{"compound": "monoclinic BaSc2Si3O10", "space_group": "P21/m", "method": "r²SCAN", "magnetic moment per atom [μ_B/atom]": 0.0}
{"compound": "AgPS3", "space_group": "C2/m", "method": "r2SCAN+rVV10", "magnetic moment per atom [μ_B/atom]": 0.0}
{"compound": "orthorhombic AlF3", "space_group": "Cmcm", "method": "r²SCAN", "magnetic moment per atom [μ_B/atom]": 0.0}
{"compound": "trigonal NiAuSb2", "space_group": "P-3m1", "method": "r²SCAN", "magnetic moment per atom [μ_B/atom]": 0.0}
{"compound": "triclinic Ga27As25N2", "space_group": "P1", "method": "r²SCAN", "magnetic moment per atom [μ_B/atom]": 0.0}
{"compound": "Hf4ZrN5", "space_group": "R3m", "method": "r²SCAN", "magnetic moment per atom [μ_B/atom]": 0.0}
{"compound": "orthorhombic Y2Te2Se", "space_group": "Immm", "method": "HSE06+D3", "magnetic moment per atom [μ_B/atom]": 0.0}
{"compound": "monoclinic Ba2LaTaO6", "space_group": "C2/m", "method": "HSE06", "magnetic moment per atom [μ_B/atom]": 0.0}
{"compound": "orthorhombic Nd4OS4Cl2", "space_group": "Cmc21", "method": "r2SCAN+rVV10", "remark": "4f moments left out", "magnetic moment per atom [μ_B/atom]": 0.0}
{"compound": "triclinic In5SnSb3Te", "space_group": "P1", "method": "optB86b-vdW", "magnetic moment per atom [μ_B/atom]": 0.0}
{"compound": "rhombohedral Ba8AuN4", "space_group": "R-3m", "method": "r2SCAN+rVV10", "magnetic moment per atom [μ_B/atom]": 0.0}
{"compound": "tetragonal FeTiSbO6", "space_group": "P42nm", "method": "r2SCAN+U", "magnetic moment per atom [μ_B/atom]": 0.0}
{"compound": "TaCo2Al5", "space_group": "I4/mmm", "method": "r²SCAN", "magnetic moment per atom [μ_B/atom]": 0.0}
{"compound": "monoclinic ordered MgSiAs1.5P0.5", "space_group": "C2", "method": "HSE06", "magnetic moment per atom [μ_B/atom]": 0.0}
{"compound": "monoclinic Ag3Te2", "space_group": "C2/m", "method": "r²SCAN", "magnetic moment per atom [μ_B/atom]": 0.0}
{"compound": "monoclinic Ta2Se2S", "space_group": "P21/m", "method": "r²SCAN", "magnetic moment per atom [μ_B/atom]": 0.0}
{"compound": "LaCu2O4", "space_group": "C2/c", "method": "r2SCAN+U", "remark": "the magnetic order is undecided", "magnetic moment per atom [μ_B/atom]": 0.1}
{"compound": "tetragonal Ba2LaCu2NbO8", "space_group": "I4/mcm", "method": "r2SCAN+U", "magnetic moment per atom [μ_B/atom]": 0.0}
{"compound": "cubic Ti3MoN4", "space_group": "Pm-3m", "method": "r²SCAN", "magnetic moment per atom [μ_B/atom]": 0.0}
{"compound": "Sc2SnTe4", "space_group": "R-3m", "method": "vdW-DF3-opt2", "magnetic moment per atom [μ_B/atom]": 0.0}
{"compound": "Ho2Rh6B", "space_group": "Fm-3m", "method": "r²SCAN", "remark": "4f moments left out", "magnetic moment per atom [μ_B/atom]": 0.0}
{"compound": "chalcopyrite GaAlAs2", "space_group": "I-42d", "method": "r2SCAN+rVV10", "magnetic moment per atom [μ_B/atom]": 0.0}
{"compound": "rhombohedral CdPb2As2", "space_group": "R-3m", "method": "r2SCAN+rVV10", "magnetic moment per atom [μ_B/atom]": 0.0}
{"compound": "GdV6Sn6", "space_group": "P6/mmm", "experiment": "saturation moment per atom = 0.5385 μB (MgFe6Ge6-type hexagonal, single crystal, in a saturating field, 2 K, isothermal magnetisation)", "method": "r²SCAN", "magnetic moment per atom [μ_B/atom]": 0.4}
{"compound": "Tb2Pt3Al5", "space_group": "Cmc21", "method": "r²SCAN", "remark": "4f moments left out", "magnetic moment per atom [μ_B/atom]": 0.0}
{"compound": "tetragonal Sc4In2O", "space_group": "I4/mmm", "method": "HSE06", "magnetic moment per atom [μ_B/atom]": 0.0}
{"compound": "cubic Cs2NiF6", "space_group": "Fm-3m", "method": "r²SCAN", "magnetic moment per atom [μ_B/atom]": 0.0}
{"compound": "CsErTe2", "space_group": "P63/mmc", "method": "HSEsol", "remark": "4f moments left out", "magnetic moment per atom [μ_B/atom]": 0.0}
{"compound": "Mg2NiNb2O8", "space_group": "C2/c", "method": "r2SCAN+U", "remark": "the magnetic order is undecided", "magnetic moment per atom [μ_B/atom]": 0.2}
{"compound": "cubic Ba3Ta4O12", "space_group": "Im-3m", "method": "r²SCAN", "magnetic moment per atom [μ_B/atom]": 0.0}
{"compound": "hexagonal Hf6RuSb2", "space_group": "P-62m", "method": "r²SCAN", "magnetic moment per atom [μ_B/atom]": 0.0}
{"compound": "orthorhombic LiAg2Cd", "space_group": "Pmmn", "method": "r²SCAN", "magnetic moment per atom [μ_B/atom]": 0.0}